First-principles data

## thorium hexaboride [Pm-3m, #221], (001)-plane biaxial strain: +1.6%, cell clamped out of plane
r2SCAN results
N(E) within ~0.2 eV of EF: 0.225 states/eV per atom
E(ε) − E(0): 8.683 meV/atom
average in-plane stress (σxx + σyy)/2 (tensile > 0): 8.436 GPa

## Al2GaN3 [P63mc, #186]
PBEsol results
calculated minimum direct energy gap: 3.142 eV
measured: Al2GaN3 (alloy, P63mc): band gap 4.87 eV (film, optical transmittance and reflectance)

## Au3In4Sn2 [P-3m1], P-3m1 order with 67% unlike pairs
PET-OMat-S (machine-learned potential) results
formation energy: -0.22 eV per atom

## tungsten tetraboride [Immm, #71], -1.5% (001) biaxial strain
MACE-MPA-0 (machine-learned potential) results
remark: without LO-TO splitting
highest phonon wavenumber at q = 0 (without LO–TO splitting): 802 cm-1

## HfTiN2 [P4/mmm], at 2 GPa
PET-OMat-S (machine-learned potential) results
mean atomic volume: 10.7 A^3/atom

## CuS3Ta [Pnma, #62], +1.5% (001) biaxial strain
MACE-MPA-0 (machine-learned potential) results
E(ε) − E(0): 2.731 meV/atom
average in-plane stress (σxx + σyy)/2 (tensile > 0): 1.423 GPa

## CuPb2Sn2 [Ccc2], on the lattice of AuPb2Sn2
PBEsol+D3(BJ) results
N(E) within ~0.2 eV of EF: 0.543 states/eV per atom

## Ta2TiMoS8 [Pmm2]
LDA results
formation energy: -1.25 eV per atom